First-principles data

Calculations on an isolated sheet of WNbS₃Se (+1.5% uniaxial strain in its plane, at right angles to a shortest lattice vector) with PET-OMat-S (machine-learned potential) yield a strain-induced change in total energy of 1.973 meV atom⁻¹ and a uniaxial membrane stress (negative in compression) of 1.357 N/m.
Calculations on ordered WS₁.₅Se₀.₅ (#187) (P-6m2 order with 15% unlike pairs) with PET-OMat-S+D3(BJ) (machine-learned potential) yield an energy relative to the P3m1 ordering of 3.180 meV atom⁻¹.
With SevenNet-l3i5 (machine-learned potential), we obtain for Zn₂HfGeO₆ (#146) a c44 of 80.18 GPa.
Calculations on Nb₉Ni₄Ga (#140) with PBE yield a maximum local spin moment of 0.000 Bohr magnetons.
Calculations on Ti₂PtNiSi₄ (#6) with LDA yield a lattice constant a of 5.302 Å, a length of lattice vector b of 3.620 Å, a length of lattice vector c of 5.903 Å, a theoretical density of 6.769 g/cm^3, an average nearest-neighbor distance of 2.375 Å and a β (conventional cell) of 90.64 degrees.
Calculations on ordered Si₀.₅Sn₀.₅ (#160) with PBEsol yield a DOS near EF (about ±0.2 eV) of 0.179 states/eV per atom.
Calculations on westerveldite (FeAs) (+2.4% biaxial strain in the (010) plane) with PBE yield a lattice constant a of 5.599 Å, a length of lattice vector b of 3.210 Å, a length of lattice vector c of 6.190 Å, a theoretical density of 7.808 g/cm^3, an average nearest-neighbor distance of 2.366 Å and a shortest Fe nearest-neighbour distance of 2.366 Å. In the lab, FeAs (Pnma) shows a = 5.456, b = 3.328, c = 6.031 Å (4 K, neutron powder diffraction, on the paper's own axes). In the lab, unstrained FeAs (Pnma) shows a density of 7.83 g/cm³.
With r²SCAN0, we obtain for TiSiO₄ (#65) (-0.75% uniaxial strain along [100]) a theoretical bandgap of 3.75 eV.